compound & symmetry & case & method & remark & result & observed \\
\hline
monoclinic AlAu2Ag4Cu2 & Cm & - & r2SCAN & - & electronic density of states near the Fermi level (within about 0.4 eV) 0.280 states/eV per atom; mixing energy relative to Ag4Au4Al and Cu4Ag4Al in the Cm structure -9.256 meV/atom & - \\
tetragonal Ga2Co4Mn2C & I4/mmm & (101) slab, 8.4 Å slab & HSE06 & - & electronic density of states near the Fermi level (within about 0.2 eV) 0.174 states/eV per atom; spin polarization near E_F 88.32 %; maximum local spin moment 3.486 Bohr magnetons & - \\
monoclinic Cu2Ni5La5 & C2/m & Ca atom occupying a La lattice site (Ca_La) (11-fold site), 1/15 substitution & r2SCAN & - & electronic density of states near the Fermi level (within about 0.4 eV) 0.656 states/eV per atom & - \\
Sc2Ga3AlN6 & C2/m & (100) surface, 13.6 Å film & HSE06 & - & calculated energy band gap 2.15 eV & - \\
rhombohedral HfAs & R3m & - & HSE06 & - & electronic density of states near the Fermi level (within about 0.4 eV) 0.199 states/eV per atom & - \\
orthorhombic Zn2Cd2MgS5 & Imm2 & (100) slab, 7.9 Å slab & HISS+SOC & - & E_vac − E_VBM 6.96 eV & - \\
In2Ag12AlGa & I4/mmm & - & MS-PBEl & - & atomic volume 17.4 Å^3/atom & - \\
tetragonal Co3Fe2Mn & P4/mmm & (110) slab, 8.0 Å slab & r2SCAN & - & nearest-neighbor distance averaged over all atoms 2.414 angstrom; slab thickness d between the centres of the outermost atoms 6.103 angstrom; min. internuclear distance 2.392 angstrom & - \\
trigonal Sn6In2CuAu3 & P-3m1 & - & HISS & - & electronic density of states near the Fermi level (within about 0.4 eV) 0.343 states/eV per atom & - \\
triclinic Sn3Co2Y3 & P-1 & - & HSE12 & - & electronic density of states near the Fermi level (within about 0.4 eV) 0.380 states/eV per atom & - \\
tetragonal ferric vanadate & I-4m2 & - & HSE06 & - & calculated max. energy gap near E_F 3.773 eV; calculated gap between the highest occupied and lowest unoccupied levels 3.773 eV; maximum local spin moment 4.104 Bohr magnetons & FeVO4 (P-1): ordered moment = 4.51 μB (for Fe, the largest of three sites, along the ellipse's major axis, at 2 K, by neutron diffraction); FeVO4 (phase I, P-1): band gap = 2.1 eV \\
MgPd3Cu2 & P-3m1 & (10-10) surface, 14.7 Å film & r2SCAN+SOC & doubtful: it includes the strain energy of another functional's geometry & surface energy σ 1.74 J/m2 & - \\
Nb3In & P4/mmm & - & optB88-vdW & - & electronic density of states near the Fermi level (within about 0.4 eV) 0.689 states/eV per atom & - \\
cubic spinel germanium(IV) nitride & - & Be atom occupying a Ge lattice site (Be_Ge) (6-fold site), 1/12 substitution & DD-r2SCANH & - & calculated max. energy gap near E_F 3.497 eV; calculated gap between the highest occupied and lowest unoccupied levels 3.497 eV & - \\
cubic MnMoV2 & Fm-3m & - & HSE12s & - & electronic density of states near the Fermi level (within about 0.4 eV) 0.600 states/eV per atom & - \\
monoclinic Zr2Hf2S7Te & Pm & Ta atom occupying a Zr lattice site (Ta_Zr) (next to 4 S and 2 Te), 1/4 substitution & r2SCAN & - & electronic density of states near the Fermi level (within about 0.4 eV) 0.252 states/eV per atom & - \\